Calculated properties

With PET-OMAD-S+D3(BJ) (machine-learned potential), we obtain for zinc silicon nitride [R3m] a mean atomic volume of 10.3 Å³ per atom.

With DFT (LDA), we obtain for InAlAsSb [R3m] a mean atomic volume of 22.4 Å³ per atom.

With GFN1-xTB (tight binding), we obtain for SnGe₅C₆ [Cm] a mean atomic volume of 12.5 Å³ per atom.

Calculations on ordered Bi₂Se₁.₅S₁.₅ [P2/m] with PBE+D3(BJ) yield a mean atomic volume of 26.9 Å³ per atom.

In experiments on SnSe2 (P-3m1), the volume is 25.73 Å³/atom (diffraction). With r2SCAN+D3(BJ), we obtain for 1T-SnSe2 [P-3m1] a mean atomic volume of 26.2 Å³ per atom.

With PET-OMAD-S+D3(BJ) (machine-learned potential), we obtain for ordered GeS₁.₇₅Se₀.₂₅ [P3m1] a mean atomic volume of 18.5 Å³ per atom.

Calculations on CdZn3O4 [P3m1] with DFT-PBE yield a mean atomic volume of 13.4 Å³ per atom.

Experiment gives HgBaO2 (P6322) a volume of 20.59 Å³/atom (diffraction). With DFT-PBE, we obtain for HgBaO₂ [R3̄m] a mean atomic volume of 24.7 Å³ per atom.

With DFT-PBE, we obtain for TiSnSr₂O₆ [P4mm] a mean atomic volume of 13.2 Å³ per atom.

With SevenNet-l3i5 (machine-learned potential), we obtain for NiCoRuGe₆ [Imm2] a mean atomic volume of 15.8 Å³ per atom.

Measurements on NiSi (Pnma) find a volume of 12.15 Å³/atom (diffraction). With PET-OMAD-S (machine-learned potential), we obtain for ε-FeSi-type nickel monosilicide a mean atomic volume of 11.2 Å³ per atom.

With SevenNet-0 (machine-learned potential), we obtain for Ti₂FeS₄ [C2/m] a mean atomic volume of 15.7 Å³ per atom.